Simulation summary

tetragonal RbLiWO4 (I-4, no. 82) was studied in r2SCAN, where its computed smallest direct gap equals 5.529 eV.
Within HSE06+D3, an atomically thin sheet of monoclinic ZrTeSe4 (P2/m, no. 10) (1 monolayer) is found to have a computed smallest direct gap of 1.492 eV.
rhombohedral ZnHfN2(11-20) surface (R-3m, no. 166) (13.2-Å-thick slab) was studied in HSE06, where its computed smallest direct gap equals 2.467 eV.
As measured, bulk SnS (orthorhombic, Pnma) has a smallest direct gap of 1.3 eV. Within HSE06, tetragonal SnS(001) surface (P4/nmm, no. 129) (11.8-Å-thick slab) is found to have a computed smallest direct gap of 1.488 eV.
rhombohedral B4PAs2Sb(11-20) surface (R3m, no. 160) (8.5-Å-thick slab) was studied in PBEsol (remark: doubtful: the cell isn't fully relaxed), where its computed smallest direct gap equals 0.444 eV.
When bulk SnS2 (CdI2 type (C6), P-3m1) is measured, the smallest direct gap is 2.88 eV (direct transition, optical absorption). Within GW (G0W0 from PBEsol), tetragonal SnS2(110) surface (I-42d, no. 122) (10.1-Å-thick slab) is found to have a computed smallest direct gap of 3.635 eV.
Within HSE06, monoclinic SrPSe3(100) surface (P2_1/c, no. 14) (11.5-Å-thick slab) is found to have a computed smallest direct gap of 3.015 eV.
As measured, PbSe (rocksalt, Fm-3m) has a smallest direct gap of 0.29 eV (300 K). Within SCAN, hexagonal PbSe (P6_3/mmc, no. 194) (remark: doubtful: the gap is so narrow that the bands may be crossed or inverted) is found to have a computed smallest direct gap of 0.049 eV.
Within GW (G0W0 from r2SCAN), orthorhombic GaAlSb2 (Pmn2_1, no. 31) is found to have a computed smallest direct gap of 1.135 eV.
Within HSE06+D3, InSiTe3 (C2/m) is found to have a computed smallest direct gap of 1.256 eV.
Within PBEsol, the (001) surface of LiAlH4 (I41/a) (10.4 Å film) is found to have a computed smallest direct gap of 3.986 eV.
In the lab, bulk Rb2AgPS4 (P-1) shows a band gap of 2.6 eV (298 K, diffuse reflectance). Within HSEsol, triclinic Rb2AgPS4(001) surface (P-1, no. 2) (10.1-Å-thick slab) is found to have a computed smallest direct gap of 3.424 eV.
Within HSE06, SnGe4Se4Te (R3m) is found to have a computed smallest direct gap of 0.694 eV.
tetragonal InAl2P2As(100) surface (I-4m2, no. 119) (6.0-Å-thick slab) was studied in BEEF-vdW, where its computed smallest direct gap equals 0.792 eV.
half-Heusler HfPtPb(110) surface (4.5-Å-thick slab) was studied in HSE06, where its computed smallest direct gap equals 0.477 eV.
double perovskite Sr2LuNbO6(010) surface (11.6-Å-thick slab) was studied in PBEsol, where its computed smallest direct gap equals 2.936 eV.
Within HSEsol+SOC, tetragonal AuAsO4(100) surface (I-4, no. 82) (12.1-Å-thick slab) is found to have a computed smallest direct gap of 3.354 eV.
monoclinic GeTe2(001) surface (C2/c, no. 15) (11.5-Å-thick slab) was studied in HSE12s, where its computed smallest direct gap equals 1.182 eV.
Within rev-vdW-DF2, an atomically thin sheet of tetragonal ThNI (P4/nmm, no. 129) (3-layer slab) is found to have a computed smallest direct gap of 2.668 eV.
Experimentally, GaP0.6As0.4 (alloy, F-43m) has a smallest direct gap of 2.16 eV (polycrystal, 1e+17 carriers per cm³, 300 K, electroreflectance). Ga5P3As2 (C2) was studied in r2SCAN, where its computed smallest direct gap equals 1.768 eV.
cubic IrPTe(001) surface (P2_13, no. 198) (6.0-Å-thick slab) was studied in HISS, where its computed smallest direct gap equals 1.203 eV.
Measurements on GeO2 (rutile, P42/mnm) find a band gap of 4.68 eV. monoclinic GeO2 (C2/m, no. 12) was studied in HISS, where its computed smallest direct gap equals 5.660 eV.
Within HSE06, tetragonal Rb2CuAuCl2Br4(100) surface (I4/mmm, no. 139) (14.8-Å-thick slab) is found to have a computed smallest direct gap of 1.157 eV.
Within mBEEF, the (10-10) surface of Al3PAs2 (P63mc) (10.3 Å film) is found to have a computed smallest direct gap of 2.153 eV.
A (010) thin film of LuYO4 (around 7 Å in thickness, indices relative to the ordered structure's axes) was studied in HSE06, where its computed smallest direct gap equals 4.035 eV.
monoclinic Ba2GaSnAs (P2_1/m, no. 11) was studied in r2SCAN+SOC (remark: doubtful: the gap is so narrow that the bands may be crossed or inverted), where its computed smallest direct gap equals 0.388 eV.
Within HISS, the (100) surface of AgPS (Pnma) (11.8 Å film) is found to have a computed smallest direct gap of 1.498 eV.
Within HSE06, monoclinic Ba2GeNAs(010) surface (P2_1/m, no. 11) (8.4-Å-thick slab) is found to have a computed smallest direct gap of 0.905 eV.
rhombohedral Al5As3Sb2(11-20) surface (R3m, no. 160) (8.3-Å-thick slab) was studied in HISS+SOC, where its computed smallest direct gap equals 2.020 eV.
Within HSE06, monoclinic CdSbSe2I(110) surface (C2/m, no. 12) (7.9-Å-thick slab) is found to have a computed smallest direct gap of 2.568 eV.
The (010) surface of Cd2Zn3S5 (Cm) (7.8 Å film) was studied in r2SCAN+D3(BJ), where its computed smallest direct gap equals 2.551 eV.
Within TASK, orthorhombic Mg3S2Se(010) surface (Immm, no. 71) (10.6-Å-thick slab) is found to have a computed smallest direct gap of 4.776 eV.